Calculated properties

Task: estimate the spin-polarised G0W0@r2SCAN result for gamma-ferric oxyhydroxide (No. 36).
Answer: lowest empty d level relative to the conduction band minimum (G0W0 on top of r²SCAN) 0.00 eV

Task: estimate the r2SCAN+U result for K4MnMo3O12 (No. 1).
Answer: max. atomic moment 4.27 μB, magnetisation μ_0M 0.00 T and energy of the lowest non-ferromagnetic order relative to the ferromagnetic state -12 meV per magnetic atom

Q: What does vdW-DF3-opt2 give for Hg2I6Ti (No. 148)?
A: The volume is 35 Å³ per atom.

Q: What does r²SCAN give for Mn2MoO6Sc (No. 146)?
A: The calculated band-gap energy is 0.4 eV.

Task: estimate the r2SCAN+rVV10 result for GaSbTeZn (No. 31).
Answer: calculated band-gap energy 1.1 eV

Q: What does r²SCAN give for CrNa2O6Os (No. 225)?
A: The max. atomic moment is 1.96 μB, the magnetisation μ_0M is 0.21 T, the absolute DOS spin polarization at E_F is 19 % and the energy of the lowest non-ferromagnetic order relative to the ferromagnetic state is 15 meV per magnetic atom.

Q: What does r2SCAN+U+rVV10 give for Cl2KMnO (No. 123)?
A: The D_calc is 3.20 g/cm³ and the energy relative to competing phases is 199 meV/atom.

Task: estimate the r²SCAN result for B4Rh2U (No. 71) (spin-paired calculation).
Answer: volume 11 Å³ per atom

Q: What does r2SCAN+D4 give for selenium oxybromide (SeOBr2) (No. 31)?
A: The lattice energy (E_latt) is 68.6 kJ/mol and the lattice energy without dispersion correction is 39.9 kJ/mol.

Q: What does r²SCAN give for BBaF3O (No. 92)?
A: The ΔE_f is -3.6 eV/atom.

Task: estimate the r²SCAN result for SrSiB2O6 (P1).
Answer: volume 10 Å³ per atom

Task: estimate the PBE0 result for F6LaSb (No. 8).
Answer: volume 14 Å³ per atom

Task: estimate the r²SCAN result for Ge5MgNa2 (No. 1).
Answer: ΔE_f -0.1 eV/atom

In the lab, BCa2FN2 (Pnma) shows a density of 2.745 g/cm³ (orthorhombic, from X-ray cell).
Task: estimate the r²SCAN result for BCa2FN2 (No. 62).
Answer: D_calc 2.76 g/cm³ and cohesive energy (E_coh) 5.57 eV/atom

Q: What does GGA-PBE give for K2Au2TeSe (Pmmn)?
A: The ΔE_f is -0.7 eV/atom.

Q: What does GGA-PBE give for B2MnNa2O5 (No. 41)?
A: The volume is 14 Å³ per atom.

Task: estimate the r²SCAN result for CdKMn2O8 (No. 148).
Answer: volume 14 Å³ per atom

Q: What does r2SCANh give for SrAlPbH (P3m1)?
A: The calculated minimum direct band gap is 1.29 eV, the D_calc is 5.84 g/cm³ and the energy relative to competing phases is -30 meV/atom.

Q: What does HSE06 give for NaPF6 (P42/mcm)?
A: The calculated band-gap energy is 9.6 eV.

Q: What does r²SCAN give for 2H-calcium digermanide?
A: The volume is 23 Å³ per atom.

Task: estimate the r²SCAN result for Bi4CsSeV3 (No. 191).
Answer: density of states at the Fermi level 0.36 per eV per atom

Task: estimate the HSEsol result for AsP3 (No. 160).
Answer: calculated minimum direct band gap 3.27 eV, D_calc 2.59 g/cm³ and energy relative to competing phases 229 meV/atom

Q: What does r2SCAN+U+rVV10 give for Br3HI2W2 (No. 8)?
A: The volume is 30 Å³ per atom.

Measurements on CeN (Fm-3m) find a volume of 15.73 Å³/atom (diffraction).
Task: estimate the r²SCAN result for rock-salt cerium nitride.
Answer: volume 16 Å³ per atom